First-principles data

Sr2HfS4 (Pbca) by HSE06 → theoretical band gap Eg 2.4 eV
CaO₂ (No. 139) by HSE06 → theoretical band gap Eg 5.0 eV
chalcopyrite LiInSe2 (I-42d) by HSE06 → theoretical band gap Eg 2.6 eV [lab value: LiInSe2 (orthorhombic, Pna21): band gap = 2.86 eV (direct)]
Bi3AsTe2 (C2/c) by HSE06 with spin-orbit coupling → theoretical band gap Eg 0.0 eV
Rb3V5O14 (P31m) by G0W0 with spin-orbit coupling → theoretical band gap Eg 3.7 eV
MgRh₃ (No. 44) by PBEsol → theoretical band gap Eg 0.0 eV
Ca₁₆ScSn₁₄O₄₆(NO₂) (No. 2), without spin polarization by r2SCANh → theoretical band gap Eg 2.4 eV
CdAlBiTe (R3m) by HSE06 (remark: without spin-orbit coupling) → theoretical band gap Eg 0.6 eV
Cu₃In₂GaSe₆ (No. 5) by HSE06 → theoretical band gap Eg 0.9 eV
SnTeS (P21/c) by r2SCAN+rVV10 → theoretical band gap Eg 1.2 eV
Y₁₆CrSe₁₅S₁₆ (No. 8) by HSE06 → theoretical band gap Eg 0.0 eV
GdCoAl₅ (No. 123) by r2SCAN → theoretical band gap Eg 0.0 eV
Sr4CoNbO8 (Cmmm) by HSE06 → theoretical band gap Eg 3.7 eV
FeCrTeO₆ (No. 102) by HSE06 → theoretical band gap Eg 2.8 eV
Cs₁₆Hg₇SnI₈Br₂₄ (No. 8) by HSEsol → theoretical band gap Eg 2.7 eV
tetragonal perovskite NaTaO₃ by HSE06 → theoretical band gap Eg 3.8 eV [lab value: NaTaO3 (Pnma): optical gap = 4.0 eV (at room temperature, from the onset of optical absorption)]
La₈Ir₂₄Al₁₅Sn (No. 35) by r2SCAN → theoretical band gap Eg 0.0 eV
SrGa2(SeO3)4 (P-1) by HSE06 → theoretical band gap Eg 5.8 eV
Zn2Mo3O8 (P63mc) by r2SCAN+U → theoretical band gap Eg 2.4 eV [lab value: band gap = 1.55 eV (single crystal, photoelectrochemical photocurrent spectrum)]
TcGe₆₃ (No. 215) by r2SCAN → theoretical band gap Eg 0.1 eV
ScInTe₃ (No. 36) by r2SCAN → theoretical band gap Eg 0.9 eV
MoTeSe (No. 164) by optB86b-vdW → theoretical band gap Eg 0.5 eV
ullmannite-type PdSbTe by r2SCAN+rVV10 → theoretical band gap Eg 0.0 eV [lab value: PdSbTe (cobaltite type): band gap = 0 eV (a metal, no gap)]
SrAlSiN₃ (No. 9) by DD-RSH-CAM with spin-orbit coupling → theoretical band gap Eg 5.4 eV
SnSi₂₆C₂₇ (No. 216) by r2SCANh → theoretical band gap Eg 2.2 eV
In(TeO₃)F (No. 11) by r2SCAN → theoretical band gap Eg 3.8 eV
Ca₂MnF₆ (No. 164) by r2SCAN+U → theoretical band gap Eg 5.3 eV
Ca₄TiN₄ (No. 2) by r2SCAN → theoretical band gap Eg 1.9 eV
Ge3AsP2 (C2/m) by an optimally tuned hybrid with spin-orbit coupling → theoretical band gap Eg 0.8 eV
Cd3ZnSe4 (P-43m) by HSE06 → theoretical band gap Eg 1.7 eV
BaZnO₂ (No. 63) by HSE06 → theoretical band gap Eg 3.9 eV
CsLaCdTe₃ (No. 63) by HSE06+D3 → theoretical band gap Eg 2.2 eV